Simulation summary

When a (10-10)-oriented hexagonal cesium magnesium chloride CsMgCl3 surface (#194) (6.2 Å film) is calculated with DFT (PBEsol), the calculated energy band gap is 5.13 eV. Experiment gives bulk CsMgCl3 (P63/mmc) a band gap of 8.5 eV.